At the r2SCAN+rVV10 level, SrGa₂B₂O₇ [R32, No. 155] shows a calculated widest gap near the Fermi level of 4.420 eV and a calculated gap between filled and empty levels of 4.420 eV.
At the mBJ level, Pt substituting for Rh in RhBO3 [R-3c] (1 in 8) shows a calculated widest gap near the Fermi level of 1.653 eV and a calculated gap between filled and empty levels of 0.000 eV.
At the PBE0 level, FeGe11N12O6 [P1] shows a calculated widest gap near the Fermi level of 2.073 eV, a calculated gap between filled and empty levels of 2.007 eV and a largest spin moment on one atom of 3.699 μB.
At the v2-sregTM level, Si(Ti) in Sn₂TiO₄ [P4₂/mbc, No. 135] (1/4 substitution) shows a calculated widest gap near the Fermi level of 1.046 eV and a calculated gap between filled and empty levels of 1.046 eV. Measurements on undoped Sn2TiO4 (P42/mbc) find a band gap of 1.5 eV (powder, surface photovoltage spectroscopy).
At the B3LYP level, Vac(P)⁰ (site 1 of 2) in BaCdP₂O₇ [P1̄, No. 2] (44 atoms/cell) shows a calculated widest gap near the Fermi level of 3.643 eV, a calculated gap between filled and empty levels of 3.643 eV, a net spin moment of the cell of 1 μB and a largest spin moment on one atom of 0.322 μB.
According to DFT-HSE06, H(O) (site 1 of 3) in theta-Al₂O₃ (doped with 8.33% hydrogen) has a calculated widest gap near the Fermi level of 4.596 eV, a calculated gap between filled and empty levels of 1.621 eV, a net spin moment of the cell of 1 μB and a largest spin moment on one atom of 0.090 μB. Experiment gives undoped Al2O3 (θ, C2/m) a band gap of 7.4 eV.
According to r2SCAN+rVV10, Co substituting for As (6-fold site) in α-As2Te3 [C2/m] (1 in 12) has a calculated widest gap near the Fermi level of 0.629 eV and a calculated gap between filled and empty levels of 0.629 eV. Experimentally, undoped As2Te3 (C2/m) has a band gap of 1.0 eV (298 K).
At the HSEsol level, Mo(W) in SrWF₅ [C2/c, No. 15] (1/4 substitution) (remark: doubtful: a hybrid seldom loses a moment, so this one has probably kept a false state from its start) shows a calculated widest gap near the Fermi level of 2.897 eV, a calculated gap between filled and empty levels of 2.897 eV, a net spin moment of the cell of 0.000 μB and a largest spin moment on one atom of 2.595 μB.
According to DFT-HSE06, Fe(Si) in tetragonal SiS₂ (doped with 25% iron) has a calculated widest gap near the Fermi level of 1.624 eV, a calculated gap between filled and empty levels of 0.438 eV, a net spin moment of the cell of 4 μB and a largest spin moment on one atom of 3.527 μB.
According to DD-r2SCANH, I(C)⁰ in Ba₂CN₂I₂ [C2/m, No. 12] (28 atoms/cell) (remark: doubtful) has a calculated widest gap near the Fermi level of 3.004 eV.
According to DFT-r2SCAN, Vac(Si)⁰ in a sheet of SiP (64 atoms/cell) has a calculated widest gap near the Fermi level of 1.500 eV and a calculated gap between filled and empty levels of 0.000 eV.
At the vdW-DF3-opt1 level, Pt(In) in 3R-CuInO₂ (1/7 substitution) shows a calculated widest gap near the Fermi level of 0.395 eV and a calculated gap between filled and empty levels of 0.000 eV.
At the DFT-HSE06 level, Ag(Hg) (next to 4 S) in HgZn₃S₃Se [P3m1, No. 156] (doped with 12.5% silver) (remark: doubtful) shows a calculated widest gap near the Fermi level of 1.240 eV, a net spin moment of the cell of 0.000 μB and a largest spin moment on one atom of 0.000 μB.
According to TPSSh, Rb₂Sr₄Bi₂O₉F [P1, No. 1] (pair in the close arrangement) has a calculated widest gap near the Fermi level of 1.687 eV and a calculated gap between filled and empty levels of 1.687 eV.
According to PBEsol0, WO₃ [Pm3̄m, No. 221] has a calculated widest gap near the Fermi level of 2.271 eV and a calculated gap between filled and empty levels of 2.271 eV. As measured, WO3 (P21/c) has a band gap of 2.8 eV (n-type).
At the DFT-HSE06 level, Si(Ti)⁰ in Fe₄TiSi₃ [P4/mmm, No. 123] (32 atoms/cell) shows a calculated widest gap near the Fermi level of 0.916 eV and a calculated gap between filled and empty levels of 0.916 eV.
According to PBE0, Sc₃In₃Ga₂N₈ [C2/m, No. 12] has a calculated widest gap near the Fermi level of 3.143 eV and a calculated gap between filled and empty levels of 3.143 eV.
At the DFT-HSE06 level, Mn(Mg)⁰ (site 2 of 2) in MgMnO₂ [P2₁/m, No. 11] (32 atoms/cell) shows a calculated widest gap near the Fermi level of 3.152 eV, a calculated gap between filled and empty levels of 3.152 eV, a net spin moment of the cell of 5 μB and a largest spin moment on one atom of 4.523 μB.
At the DFT-HSE06 level, Sn(Sb) in RaCa₂Sb₂ [P3̄m1, No. 164] (1/12 substitution) shows a calculated widest gap near the Fermi level of 0.727 eV, a calculated gap between filled and empty levels of 0.679 eV, a net spin moment of the cell of 1 μB and a largest spin moment on one atom of 0.269 μB.
At the DD-RSH-CAM level, Zr(Hf) in HfTi₃Si₂C₆ [P3m1, No. 156] (1/4 substitution) shows a calculated widest gap near the Fermi level of 1.433 eV and a calculated gap between filled and empty levels of 1.433 eV.
At the DFT-r2SCAN level, P(O) (site 1 of 3) in NaH₃N₂C₂O₃ [P2₁/m, No. 11] (1/12 substitution) shows a calculated widest gap near the Fermi level of 1.034 eV and a calculated gap between filled and empty levels of 1.034 eV.
According to DD-r2SCANH, Ir(As) (site 3 of 4) in AsS₂ [P2₁, No. 4] (1/8 substitution) has a calculated widest gap near the Fermi level of 1.498 eV and a calculated gap between filled and empty levels of 1.498 eV.
According to TASK, Vac(Se)⁰ (site 2 of 3) in Mg₂Cd₄Se₃Te₃ [Cm, No. 8] (36 atoms/cell) has a calculated widest gap near the Fermi level of 2.075 eV and a calculated gap between filled and empty levels of 2.075 eV.
According to DD-r2SCANH, N(Ga)⁰ (site 2 of 3) in InGa₅Al₂N₈ [C222, No. 21] (32 atoms/cell) has a calculated widest gap near the Fermi level of 1.883 eV and a calculated gap between filled and empty levels of 1.883 eV.